Task: estimate the DFT (PBEsol) result for BaSrCu2 (space group P4/mmm) (on the lattice of BaSrZn2).
Answer: density of states within about 0.2 eV of the Fermi level 0.849 states/eV per atom, mean Fermi velocity 4.215 10⁵ m/s, Drude plasma energy (mean over directions) 4.104 eV, Drude plasma energy (in the basal plane) 3.976 eV, Drude plasma energy (along c) 4.348 eV and resistivity times mean free path, ρλ (mean over directions) 15.20 10⁻¹⁶ Ω m²

Task: estimate the r2SCAN meta-GGA result for SrAg2PbS4 (space group I-42m, no. 121).
Answer: density of states within about 0.2 eV of the Fermi level 0.558 states/eV per atom

Q: What does DFT (PBEsol) give for ZrMoZn4 (space group F-43m) (+1% biaxial strain in the (111) plane, other dimensions held)?
A: The lowest optical phonon at the zone centre (negative if imaginary) is 95.14 cm⁻¹.

Q: What does DFT (PBEsol) give for Al2B3N5 (space group I-4m2, no. 119) (under 5 GPa pressure) (remark: without LO-TO splitting)?
A: The top optical phonon is 1136 cm-1.

Q: What does r2SCAN meta-GGA give for InGa7As8 (space group R3m, no. 160)?
A: The lowest optical phonon at the zone centre (negative if imaginary) is 30.24 cm⁻¹, the mean lattice thermal conductivity at 300 K is 22.42 W/(m K), the lattice thermal conductivity across the c axis at 300 K is 25.72 W/(m K), the lattice thermal conductivity along the c axis at 300 K is 15.80 W/(m K) and the mean lattice thermal conductivity at 300 K with a single isotope of each element is 22.78 W/(m K).

Q: What does WC give for RbNaAg2Te2 (space group P-3m1, no. 164)?
A: The volume is 28.8 Å³/atom.

Task: estimate the PET-OMat-S (machine-learned potential) result for AgGa2Ge (space group P4/mmm, no. 123) (remark: doubtful: it relaxed to a cell whose proportions differ from the given one's by over 8%; without LO-TO splitting).
Answer: top optical phonon 127 cm-1

Q: What does DFT (PBEsol) give for NbIrZn (space group Cmcm, no. 63)?
A: The volume is 15.5 Å³/atom.

Task: estimate the DFT (PBEsol) result for MgHg4Se2Te3 (space group I-4m2, no. 119).
Answer: bulk modulus 44 GPa

Q: What does BEEF-vdW give for Lu2Zr2Ag (space group I4/mmm)?
A: The density of states within about 0.2 eV of the Fermi level is 1.258 states/eV per atom.

Task: estimate the Stillinger-Weber (force field) result for zinc-blende CdTe (space group F-43m) (-2% biaxial strain in the (111) plane).
Answer: volume 33.1 Å³/atom
Measurements on unstrained CdTe (F-43m) find a volume of 34.01 Å³/atom (diffraction).

Task: estimate the r2SCAN+rVV10 result for Ni7Ge (space group Fm-3m, no. 225).
Answer: density of states within about 0.2 eV of the Fermi level 0.893 states/eV per atom, spin polarisation near the Fermi level -61.84 % and largest spin moment on one atom 0.850 μB

Task: estimate the SevenNet-l3i5+D3(BJ) (machine-learned potential) result for MgCdZnSe3 (space group R3m).
Answer: shear modulus (Hill average) 13.90 GPa, Young's modulus (Hill average) 38.23 GPa, elastic constant C11 68.52 GPa, elastic constant C12 42.25 GPa, elastic constant C13 37.60 GPa and elastic constant C33 90.53 GPa

Q: What does r2SCAN meta-GGA give for CaMnSi2O6 (space group R-3)?
A: The mean electron mass is 0.42 m_e.

Task: estimate the DFT-LDA result for Zn5S2Se2Te (space group R3m, no. 160) (remark: doubtful: the gap is so narrow that the bands may be inverted).
Answer: mean electron mass 0.10 m_e

Task: estimate the HSE06 hybrid DFT result for VAgSi2 (space group P4/mmm, no. 123).
Answer: energy of formation 0.06 eV/atom